Simulation summary

Within DFT (r2SCAN), TaTiMn4 in F-43m (remark: doubtful) is found to have an elastic stiffness c44 of 103.0 GPa, a maximum local spin moment of 1.879 Bohr magnetons, a Voigt-Reuss-Hill Poisson ratio ν_VRH of 0.269, a polycrystalline P-wave velocity of 5.856 km s⁻¹, a polycrystalline transverse sound velocity of 3.290 km s⁻¹ and a θD^el of 460.3 K.
NaAlPoTe in Ima2 was studied in DFT (r2SCAN), where its ω_max(Γ) of the simulation cell equals 327.3 cm⁻¹ and its mixing enthalpy with respect to I4/mcm NaAlPo2 and I4/mcm NaAlTe2 equals 3.163 meV/atom.
Within DFT (PBEsol), MnPtF6 in R-3 (+3% uniaxial strain along [11-20], other dimensions held) is found to have a magnetic moment per atom of 0.0 μB/atom.
Within r2SCAN+D3(BJ)-ATM, AlGa2NAs2 in Imm2 is found to have a cell volume per atom of 18 Å³/atom.
Within BLYP+D3, hexagonal HgO (+4.5% biaxial strain in the (11-20) plane) is found to have a cell volume per atom of 17 Å³/atom. In the lab, unstrained HgO (Imm2) shows a volume of 16.13 Å³/atom (diffraction).
SrLaAgSe3 in C2/m was studied in DFT (PBEsol), where its ΔEf equals -1.5 eV per atom.
Sr2Pt2Al in Immm was studied in SCAN, where its DOS near EF (about ±0.2 eV) equals 0.399 states/eV per atom.
Y2NBi in P4/nmm was studied in DFT (r2SCAN), where its cell volume per atom equals 23 Å³/atom.
Within DFT (r2SCAN), LiCuInAlTeS3 in P1 is found to have a reciprocal of the direction-averaged inverse hole effective mass of 0.665 m₀, an ω_max(Γ) of the simulation cell of 419.1 cm⁻¹ and a mixing enthalpy with respect to I-4 LiCuInAlTe4 and I-4 LiCuInAlS4 of 30.57 meV/atom.
AuAlS2 in R-3m was studied in PET-OMat-S+D3(BJ) (machine-learned potential), where its frequency of the lowest Γ-point optical mode (negative values denote imaginary frequencies) equals 73.49 cm⁻¹, its average lattice thermal conductivity at 300 K equals 11.58 W/(m·K), its lattice thermal conductivity κ⊥ (normal to c) at 300 K equals 9.951 W/(m·K), its c-axis component of the lattice thermal conductivity tensor at 300 K equals 14.84 W/(m·K) and its κl,avg (300 K, no isotope scattering) equals 11.62 W/(m·K).
SrZnAgSn2 in I-4m2 was studied in DFT (r2SCAN), where its density equals 6.589 g/cc, its mean nearest-neighbor separation equals 2.925 Å, its unit cell dimension a equals 4.618 Å, its length of lattice vector c equals 11.78 Å and its mean bond length between the Zn site and its 4 nearest neighbours equals 2.766 Å.
laurite (RuS2) was studied in PET-OMAD-S (machine-learned potential), where its bulk modulus equals 173 GPa.
Within r2SCAN+SOC, Ta4NbVC3 in P3m1 is found to have a ΔEf of -0.7 eV per atom.
Cd3STe2 in C2 was studied in hybrid DFT (HSE06), where its ΔEf equals -0.5 eV per atom.
Within DFT (r2SCAN), HfSi2O6 in Cm (on the lattice of HfTi2O6) is found to have a frequency of the lowest Γ-point optical mode (negative values denote imaginary frequencies) of -164.7 cm⁻¹, a mean electronic dielectric constant ε∞ of 3.828 and a n_avg (long-wavelength limit, mean over directions) of 1.957.
Within DFT (r2SCAN), W3CrSi2C6 in P3m1 is found to have a magnetic moment per atom of 0.2 μB/atom.